| compound | symmetry | case | theory | remark | result | expt. |
|---|---|---|---|---|---|---|
| Cs6K4Pd3Pt2C10 | C2/m | - | HSE06 | - | calculated smallest valence-to-conduction band separation at the same k-point 2.24 eV; calculated fundamental gap including spin–orbit effects 2.06 eV | - |
| MgCd2ZnSb4 | Pc | - | HSE06 | - | calculated smallest valence-to-conduction band separation at the same k-point 0.78 eV; ρ 5.96 g/cm3; signed distance to the hull of all other phases (positive above) 24 meV/atom | - |
| LaAlTeO6 | P312 | - | HSE06 | - | calculated smallest valence-to-conduction band separation at the same k-point 5.75 eV | - |
| InSbTe | Pnma | - | HSE06 | - | calculated smallest valence-to-conduction band separation at the same k-point 1.18 eV | - |
| 2H-gallium phosphide | - | - | HSE06 | - | calculated smallest valence-to-conduction band separation at the same k-point 2.17 eV | GaP (wurtzite, P63mc): band gap 2.13 eV (nanostructure, 4 K) |
| Rb2LiAlF6 | Fm-3m | - | HSE06 | - | calculated smallest valence-to-conduction band separation at the same k-point 9.95 eV | - |
| chalcopyrite BeSiAs2 | - | - | HSE06 | - | calculated smallest valence-to-conduction band separation at the same k-point 1.65 eV; ρ 4.12 g/cm3; signed distance to the hull of all other phases (positive above) -111 meV/atom | - |
| TiGeCl6 | R3 | - | HSE06 | - | calculated smallest valence-to-conduction band separation at the same k-point 2.61 eV | - |
| TlAuS | P42/nmc | - | r²SCAN | - | calculated smallest valence-to-conduction band separation at the same k-point 1.74 eV | - |
| AgCuSiTe3 | Cc | - | r2SCANh | - | calculated smallest valence-to-conduction band separation at the same k-point 0.95 eV; ρ 5.75 g/cm3; signed distance to the hull of all other phases (positive above) 18 meV/atom | - |
| CaGa2N2 | R-3m | - | HSE06 | - | calculated smallest valence-to-conduction band separation at the same k-point 2.35 eV | - |
| AlIrTeO6 | P42nm | - | HSE06 | - | calculated smallest valence-to-conduction band separation at the same k-point 1.98 eV; ρ 7.93 g/cm3 | - |
| Tl2Si2O5 | Pbcn | - | HSE06 | - | calculated smallest valence-to-conduction band separation at the same k-point 3.43 eV; ρ 5.61 g/cm3; signed distance to the hull of all other phases (positive above) 29 meV/atom | - |
| SeOClF | P21 | - | r2SCAN+D4 | - | calculated smallest valence-to-conduction band separation at the same k-point 4.03 eV | - |
| Gd2CuTiO6 | Pmc21 | - | r2SCAN+U | - | calculated smallest valence-to-conduction band separation at the same k-point 1.86 eV | - |
| TiBr2 | P63/mmc | no spin | HSE06+D3 | - | calculated smallest valence-to-conduction band separation at the same k-point 1.31 eV; ρ 5.43 g/cm3 | TiBr2 (CdI2 type, P-3m1): density 4.66 g/cm³ (X-ray diffraction) |
| rubidium disilicate | C2/c | - | PBEsol | - | calculated smallest valence-to-conduction band separation at the same k-point 4.65 eV; calculated fundamental gap including spin–orbit effects 4.65 eV | - |
| AgSi2As3 | Imm2 | - | HSE06 | - | calculated smallest valence-to-conduction band separation at the same k-point 0.17 eV | - |
| cadmium diphosphide | I4122 | - | HSE06 | - | calculated smallest valence-to-conduction band separation at the same k-point 2.16 eV | CdP2 (P43212): band gap 2.02 eV (single crystal, 293 K) |
| Ca4CoHf5Ti5SbO28 | P1 | - | HSE06 | - | calculated smallest valence-to-conduction band separation at the same k-point 4.35 eV; calculated fundamental gap including spin–orbit effects 4.31 eV | - |
| BaMgThTiO6 | Pc | - | HSE06 | - | calculated smallest valence-to-conduction band separation at the same k-point 4.83 eV | - |
| BSF | Pnnm | - | HSE06+D3 | - | calculated smallest valence-to-conduction band separation at the same k-point 5.16 eV; ρ 2.59 g/cm3 | - |
| Li2CuVSe2S2 | Pmn21 | - | HSE06 | - | calculated smallest valence-to-conduction band separation at the same k-point 1.84 eV | - |
| AgNiCoO4 | P2/m | - | HSEsol | - | calculated smallest valence-to-conduction band separation at the same k-point 2.01 eV; ρ 6.10 g/cm3; signed distance to the hull of all other phases (positive above) 90 meV/atom | - |
| Y3Sb5O12 | I-43m | - | HSE06 | - | calculated smallest valence-to-conduction band separation at the same k-point 4.26 eV; calculated fundamental gap including spin–orbit effects 4.23 eV | - |
| SmRh3O6 | C2/m | - | HSE06 | 4f levels left out | calculated smallest valence-to-conduction band separation at the same k-point 3.44 eV | - |
| gold(III) oxide | Fdd2 | - | r2SCANh | - | calculated smallest valence-to-conduction band separation at the same k-point 2.51 eV; ρ 11.19 g/cm3 | density 11.33 g/cm³ |
| silicon nitride | P2/m | - | HSE06 | - | calculated smallest valence-to-conduction band separation at the same k-point 5.03 eV | Si3N4 (γ, spinel, Fd-3m): band gap 5.05 eV (direct) |
| ordered KTe0.5Se0.5 | Pnma | - | HSE06+D3 | - | calculated smallest valence-to-conduction band separation at the same k-point 2.37 eV; calculated fundamental gap including spin–orbit effects 2.20 eV; ρ 3.72 g/cm3; signed distance to the hull of all other phases (positive above) 8 meV/atom | - |
| silver niobate | R3c | - | r2SCAN+rVV10 | - | calculated smallest valence-to-conduction band separation at the same k-point 2.40 eV | AgNbO3 (Pbcm): optical gap 2.8 eV (roughly, at an unstated temperature, by optical absorption, on a polycrystal) |
| RbKTa2O6 | R3m | - | HSE06 | - | calculated smallest valence-to-conduction band separation at the same k-point 3.73 eV | - |
| P-phase NaNbO3 | Pbcm | - | r²SCAN | - | calculated smallest valence-to-conduction band separation at the same k-point 2.91 eV | smallest direct gap 4.45 eV (295 K, spectroscopic ellipsometry) |